First-principles data

[HSE] ZnGeAsP (space group Cc, #9): calculated E_gap = 1.62 eV
[HSE] Na3Au3Bi2 (space group R-3m, #166): calculated E_gap = 0.00 eV
[HSE] ordered SrMg1.5Cd0.5As2 (space group Cm, #8): calculated E_gap = 1.81 eV
[HSE] LiBeAlF6 (space group P1, #1): calculated E_gap = 9.64 eV
[DD-r²SCANH] Ca4C3H4 (space group C2/m, #12): calculated E_gap = 2.43 eV
[HSE] Mg3GeS4 (space group R3m, #160): calculated E_gap = 0.53 eV
[HSE] SnWO4 (space group P2_1/c, #14): calculated E_gap = 3.22 eV; vs measured: SnWO4 (β (cubic), P213): band gap = 2.7 eV (direct, approximate)
[HSE] MgCN2 (space group P63/mmc): calculated E_gap = 5.04 eV
[r²SCAN+rVV10] La2Ga2P (space group R-3m, #166): calculated E_gap = 0.00 eV
[HSE] CuGaSeS (space group Pmm2, #25): calculated E_gap = 1.24 eV; vs measured: CuGaSeS (I-42d): band gap = 2.08 eV (experimental value quoted from Samanta)
[r²SCAN] BaCuSbTe3 (space group Pmn2_1, #31): calculated E_gap = 0.58 eV
[r²SCAN+rVV10] SiO2 (space group Cmc2_1, #36): calculated E_gap = 6.49 eV; vs measured: SiO2 (phase not stated): band gap = 9.0 eV (indirect)
[r²SCAN+rVV10] TeO2 (space group P2_12_12_1, #19), spin polarisation off: calculated E_gap = 3.48 eV; vs measured: TeO2 (amorphous): optical gap = 3.44 eV
[HSE06+D3] Na9H4F5 (space group C2/m): calculated E_gap = 5.42 eV
[GW (G0W0 from r²SCAN)] NaI3Br3 (space group P1), start: r²SCAN: calculated E_gap = 2.60 eV
[G0W0 with spin-orbit coupling] CsSiH3 (space group P21/m): calculated E_gap = 3.79 eV
[r²SCAN] NbMo2N (space group P4/nmm, #129): calculated E_gap = 0.00 eV
[HSE] NaTa(BO3)2 (space group P-31c): calculated E_gap = 5.56 eV
[DD-r²SCANH with spin-orbit coupling] Cs2SiAsP (space group P-1, #2): calculated E_gap = 2.43 eV
[r²SCAN] Zn4AlPS4 (space group Imm2, #44): calculated E_gap = 2.67 eV
[r²SCAN] Pd3Be (space group P4/mmm): calculated E_gap = 0.00 eV
[r²SCAN] K3ScSi2O7 (space group P6_3/mmc, #194): calculated E_gap = 4.20 eV
[GGA-PBEsol] CsSrAuHg3 (space group P3m1, #156): calculated E_gap = 0.00 eV
[G0W0 with spin-orbit coupling] thortveitite-type Mg2As2O7: calculated E_gap = 6.87 eV
[an optimally tuned hybrid with spin-orbit coupling] cubic double perovskite Sr2CdWO6: calculated E_gap = 4.95 eV
[GGA-PBE] Mg2Pd (space group Pnma, #62): calculated E_gap = 0.00 eV
[r²SCAN] Ba(ClO2)2 (space group Imm2): calculated E_gap = 2.06 eV
[an optimally tuned hybrid with spin-orbit coupling] BaPbHf2S6 (space group Pmn2_1, #31): calculated E_gap = 1.96 eV
[r²SCAN] Pb2BrF3 (space group C2/m): calculated E_gap = 4.07 eV
[HSE] Ca3Lu(BO3)3 (space group Ama2, #40): calculated E_gap = 5.99 eV
[HSE] ScAlO3 (space group C2/m): calculated E_gap = 6.12 eV
[r²SCAN+rVV10] ZrTi2O6 (space group P-31m, #162): calculated E_gap = 3.15 eV